Simulation summary

When SrPbZrTiO6 [No. 25] ([001] axis strained uniaxially by +3%) is calculated with HSE, the computed band gap is 3.72 eV. We ran r²SCAN+D3(BJ) on Nb2WMoSe8 [No. 25] (+0.5% biaxial strain parallel to (010)) and found that its computed band gap is 0.00 eV. When In2GaAl3P6 [P-4m2] (-3% biaxial strain in the (110) plane, other dimensions held) is calculated with GFN1-xTB (tight binding), the energy relative to the unstrained cell is 21.85 meV/atom and the mean in-plane stress, positive in tension is -5.446 GPa. We ran TPSS on Ta2W3CN4 [No. 187] (+2% biaxial strain parallel to (11-20)) and found that its density of states within about 0.2 eV of the Fermi level is 0.389 states/eV per atom. We ran GGA-PBEsol on K2AuAs [Cmcm] (+2% biaxial strain in the (001) plane) and found that its mean electron mass is 0.26 electron masses. We ran PET-MAD-S 1.6+D3(BJ) (machine-learned potential) on InGaZnO4 [No. 160] ([11-20] axis strained by +2.4%, remaining dimensions unchanged) and found that its energy relative to the unstrained cell is 5.181 meV/atom and its uniaxial stress, positive in tension is 5.908 GPa. We ran revTPSS on γ-P3N5 (+2.4% biaxial strain parallel to (001), zero out-of-plane strain) and found that its mean electron mass is 0.74 electron masses. When 2H-CuGaO2 (-0.5% biaxial strain parallel to (0001)) is calculated with PET-OMAD-S (machine-learned potential), the energy relative to the unstrained cell is 0.471 meV/atom and the mean in-plane stress, positive in tension is -1.413 GPa. We ran GGA-PBEsol on TaNbAsP [No. 44] (-2% biaxial strain parallel to (001)) and found that its computed band gap is 0.00 eV. We ran HSE on ScAlO3 [No. 161] and found that its computed smallest direct gap is 6.819 eV. When CdS [No. 160] (input structure: variant 2 in space group R3m) is calculated with GGA-PBE, the volume is 26.1 Å³ per atom. In the lab, CdS (F-43m) shows a volume of 24.81 Å³/atom (diffraction). We ran optB88-vdW on Ta2HfNbCo6Al2 [P3m1] and found that its volume is 13.4 Å³ per atom. We ran GFN1-xTB (tight binding) on Ga3Al3As5Sb [No. 156] (+2% biaxial strain parallel to (0001), zero out-of-plane strain) and found that its energy relative to the unstrained cell is 7.996 meV/atom and its mean in-plane stress, positive in tension is 2.585 GPa. We ran rev-vdW-DF2 on AlB3N4 [P-6m2] (at 4 GPa) and found that its lattice constant a is 2.625 Å, its lattice constant c is 23.78 Å, its density is 2.702 g/cm³, its mean distance to the nearest neighbour is 1.557 Å, its shortest distance from B to its first shell of neighbours is 1.516 Å and its longest distance from B to its first shell of neighbours is 1.516 Å. When NiAs-type SnCu is calculated with LDA, the density of states within about 0.2 eV of the Fermi level is 0.329 states/eV per atom and the mean Fermi velocity is 11.63 10⁵ m/s. When Sr3VCrO6 [No. 15] is calculated with PBE+U, the energy of formation is -2.87 eV per atom. We ran GGA-PBEsol on ThCr2Si2-type LaCo2P2 [No. 139] (treated as non-magnetic) and found that its density is 6.846 g/cm³ and its mean distance to the nearest neighbour is 2.373 Å. When In2ScAlO6 [No. 187] is calculated with AM05, the mean electron mass is 0.27 electron masses. When AlBiO4 [No. 154] is calculated with SevenNet-l3i5+D3(BJ) (machine-learned potential), the energy of formation is -1.50 eV per atom. When BiSbSeTe2 [No. 160] (-0.75% biaxial strain parallel to (0001)) is calculated with revPBE+D3(BJ) (remark: doubtful: the gap is so narrow that the bands may be crossed or inverted), the computed smallest direct gap is 0.139 eV. We ran GGA-PBE on Ga3InO6 [Cm] (at 7.5 GPa) and found that its lattice constant a is 12.47 Å, its lattice constant b is 3.135 Å, its lattice constant c is 5.936 Å, its density is 6.173 g/cm³, its mean distance to the nearest neighbour is 1.887 Å and its shortest distance from In to its first shell of neighbours is 2.100 Å. We ran rev-vdW-DF2 on MoSeTe [Pm] (+1.6% biaxial strain in the (001) plane, other dimensions held) and found that its mean distance to the nearest neighbour is 2.616 Å, its shortest distance from Se to its first shell of neighbours is 2.549 Å and its longest distance from Se to its first shell of neighbours is 2.582 Å. When CoPdGe [No. 129] (lattice parameters set to TiPdGe values) is calculated with GGA-PBEsol, the computed band gap is 0.00 eV. When MoVS2Se2 [P-6m2] is calculated with LDA, the density of states within about 0.2 eV of the Fermi level is 0.567 states/eV per atom and the largest spin moment on one atom is 0.000 μB.